Computed values

At the PBEsol level, NiVTe4 in P21/m (under uniaxial strain of +1.2% in the [010] direction) shows a distance from tellurium to the furthest atom in its first coordination sphere of 2.714 Å and an average lateral strain of -0.485 %.
At the PBE level, Pb3CdSe2Te2 in R3m (+2.25% shear strain between [11-20] and [1-100]) shows a reciprocal of the direction-averaged inverse hole effective mass of 0.382 m₀, an elastic strain energy of 0.673 meV atom⁻¹ and a shear stress component of 0.236 GPa.
At the LDA level, Rh6AgNi in P-6m2 shows a mean density of states in a window of roughly ±0.2 eV centred on EF of 1.800 states/eV per atom, an electron spin polarization in an energy window around EF of -18.59 % and a largest atomic spin magnetic moment of 0.851 μB.
At the PBE level, indium tantalate in Cmmm shows a calculated direct band gap of 2.471 eV.
At the GW (G₀W₀@PBEsol) level, half-Heusler titanium cobalt antimonide (under biaxial strain of -3% in the (111) plane, other dimensions fixed) shows a calculated Eg of 1.4 eV.
According to LDA, MnFePtCo5 in Pmmm has a mean density of states in a window of roughly ±0.2 eV centred on EF of 1.779 states/eV per atom, an electron spin polarization in an energy window around EF of 18.14 % and a largest atomic spin magnetic moment of 2.373 μB.
At the PBEsol level, CoFe in R-3m shows a volume per atom of 11 Å³ per atom. In experiments on CoFe (Pm-3m), the volume is 11.66 Å³/atom (diffraction).
According to vdW-DF-C09, Ir4GeSi3 in R3 has a formation energy from the elements of -0.5 eV atom⁻¹.
According to r2SCAN, Cs2FCl in R-3m (+2.4% biaxial strain in the (0001) plane) has a length of lattice vector a of 4.647 Å, a length of lattice vector c of 22.31 Å, a mass density of 3.825 g/cm3, an average nearest-neighbour interatomic distance of 3.187 Å, a shortest Cl–neighbor distance in the first coordination shell of 3.446 Å and a distance from chlorine to the furthest atom in its first coordination sphere of 3.446 Å.
According to GFN1-xTB (tight binding), Ga6AlInP8 in Pm (under uniaxial strain of +0.8% in the [010] direction) has a volume per atom of 23 Å³ per atom.
According to r2SCAN, Zn2SnGeO6 in R3 has a calculated direct band gap of 2.026 eV.
At the PET-OMAD-S (machine-learned potential) level, Ge3As4 in Fd-3m shows an isotropic shear modulus μ (Hill approximation) of 13.02 GPa, an isotropic Young's modulus in the Voigt–Reuss–Hill (VRH) scheme of 36.65 GPa, a single-crystal elastic constant C11 of 73.35 GPa, a single-crystal elastic constant C12 of 62.23 GPa and a single-crystal elastic constant C44 of 22.74 GPa.
According to r2SCAN, indium bismuthide in Fm-3m has a mean density of states in a window of roughly ±0.2 eV centred on EF of 0.616 states/eV per atom and a mean magnitude of the group velocity on the Fermi surface of 11.05 10⁵ m/s.
According to LDA, GeSiN2O in P21 (-1.2% (001) biaxial strain) has a volume per atom of 12 Å³ per atom.
At the PET-OMat-S (machine-learned potential) level, Sn3C2Ge in P3m1 shows a single-crystal elastic constant C11 of 124.2 GPa, a single-crystal elastic constant C12 of 42.23 GPa, a single-crystal elastic constant C13 of 11.97 GPa, a single-crystal elastic constant C33 of 65.98 GPa and a single-crystal elastic constant C44 of -5.42 GPa.
According to GFN1-xTB (tight binding), zincblende SiGe (under uniaxial strain of -2% in the [111] direction) (remark: without LO-TO splitting) has an ω_max(Γ) of 347 1/cm. Experimentally, Si0.5Ge0.5 (diamond-type random alloy, Fd-3m) has a highest zone-centre phonon of 490 cm⁻¹ (film, 300 K, Raman scattering).
At the PBE level, PtS2 in Fd-3m shows a softest optical mode frequency at q = 0 (negative if unstable) of 90.86 1/cm.
At the GLLB-SC level, BAl3As4 in Amm2 (under biaxial strain of +3% in the (100) plane, other dimensions fixed) shows a reciprocal of the direction-averaged inverse hole effective mass of 0.178 m₀.
At the PBEsol level, L21 NbFe2Al (+0.75% (001) biaxial strain) (remark: without LO-TO splitting) shows an ω_max(Γ) of 347 1/cm.
At the AM05 level, LiInSeTe in I212121 (-0.75% (001) biaxial strain) shows a reciprocal of the direction-averaged inverse hole effective mass of 0.399 m₀, an elastic strain energy of 0.345 meV atom⁻¹ and a mean in-plane stress σ∥ (positive = tensile) of -0.240 GPa.
At the r2SCAN level, rocksalt sodium bromide shows a length of lattice vector a of 5.932 Å, a mass density of 3.274 g/cm3, an average nearest-neighbour interatomic distance of 2.966 Å, a shortest Na–neighbor distance in the first coordination shell of 2.966 Å and a distance from sodium to the furthest atom in its first coordination sphere of 2.966 Å. When it is measured, a = 5.977 Å (cubic) and the density is 3.203 g/cm³ (rock salt, 298 K, X-ray density).
According to PBE, L10 MnGa in P4/mmm (+1.5% biaxial strain in the (001) plane) has a volume per atom of 14 Å³ per atom.
At the PET-OMat-S+D3(BJ) (machine-learned potential) level, MgZnHf2O6 in R3 (-0.5% (11-20) biaxial strain) shows an elastic strain energy of 0.507 meV atom⁻¹ and a mean in-plane stress σ∥ (positive = tensile) of -1.449 GPa.
At the PBEsol level, SnV3Ge4 in P-43m shows a volume per atom of 24 Å³ per atom.
At the HSE06@PBE level, SnSi3CGe3 in Cm (-2.25% biaxial strain in the (001) plane, other dimensions held) shows a calculated Eg of 0.6 eV.
According to HSE06@PBE, Cs2CdSe2O6 in R-3m (using the Rb2CdSe2O6 cell parameters) has a calculated direct band gap of 5.815 eV.
At the LDA level, CrHf4NbN6 in P-3m1 shows a mean density of states in a window of roughly ±0.4 eV centred on EF of 0.325 states/eV per atom, an electron spin polarization in an energy window around EF of -8.65 % and a largest atomic spin magnetic moment of 1.670 μB.
According to MACE-MPA-0 (machine-learned potential), CuZn4 in C2/m (+1% uniaxial strain along [100]) has an elastic strain energy of 0.367 meV atom⁻¹ and a uniaxial normal stress (compression negative) of 0.865 GPa.
According to PBEsol, vanadium(V) oxide in Cmmm has a mean density of states in a window of roughly ±0.2 eV centred on EF of 0.177 states/eV per atom.
According to CHGNet 0.3.0 (machine-learned potential), ZrTi3NbN5 in I4mm (under biaxial strain of +2.4% in the (001) plane, other dimensions fixed) has an elastic strain energy of 17.34 meV atom⁻¹ and a mean in-plane stress σ∥ (positive = tensile) of 10.67 GPa.
At the PBE level, WMoS2Se2 in P-6m2 (remark: doubtful: it includes the strain energy of another functional's geometry) shows a formation energy from the elements of -0.7 eV atom⁻¹.
At the PBEsol level, Y3Si6N11 in P4bm (-2.25% (110) biaxial strain) shows a strain along the (110) plane normal of 0.776 %.